[vdW-DF3-opt2] orthorhombic CuMg2 (#70): lattice constant a = 5.240 Å, cell parameter along the b axis = 8.978 Å, c-axis lattice parameter = 18.208 Å [experimental value: a = 5.284, b = 9.07, c = 18.25 Å (diffraction, on the paper's own axes)]
[revTPSS] hexagonal AuYGe (#186): volume = 20.4 A^3/atom [experimental value: volume 20.52 Å³/atom (diffraction)]
[r2SCAN+D3] Fe2MnSi (Fm-3m) (remark: in its own antiferromagnetic order): net magnetic moment μ = 0.00 μB per atom [experimental value: saturation moment per atom 0.625 μB (isothermal magnetization at 100 K)]
[DFT-LDA] zinc-blende copper(I) bromide: volume = 20.8 A^3/atom [experimental value: volume 23.09 Å³/atom (diffraction)]
[r2SCANh] cubic SiP2O7 (silicon pyrophosphate) (#205): calculated bandgap energy = 7.77 eV
[PBE+D3] NdGaO3 (Pnma): longitudinal elastic wave velocity = 6.12 km s⁻¹, transverse sound velocity = 3.29 km s⁻¹, Debye characteristic temperature = 479 K [experimental value: Debye temperature 514.2 K (77 K, from elastic constants, ultrasonic elastic constants)]
[PBE0] 1T-iron(II) iodide, at the r2SCAN+U+rVV10 geometry: calculated minimum direct band gap = 3.55 eV
[DD-RSH-CAM with spin-orbit coupling] monoclinic ZnB12O24H10 (#14), r2SCAN+rVV10 optimized structure: calculated bandgap energy = 11.09 eV
[RPBE] tetragonal CaC2 (calcium carbide) (#139): E_f = 0.00 eV/atom [experimental value: formation enthalpy -62.7 kJ/mol (298 K)]
[GGA-PBE] D03 triiron aluminide: rigidity modulus μ of the isotropic aggregate = 69.3 GPa, isotropic Young's modulus = 183 GPa, ν (polycrystalline) = 0.324, elastic stiffness constant C11 = 203 GPa, elastic stiffness constant C12 = 159 GPa, elastic stiffness constant C13 = 159 GPa [experimental value: Young's modulus 141 GPa, C11 179 GPa (sound velocities), C12 131 GPa (sound velocities)]
[HSE06 hybrid DFT] monoclinic WCaSr2O6: calculated bandgap energy = 4.70 eV [experimental value: band gap 3.51 eV (double perovskite, powder, optical gap quoted from earlier work)]
[r2SCAN, Reuss's bound, as under hydrostatic pressure] tetragonal Li2B4O7 (LTB) (#110): bulk modulus B = 38 GPa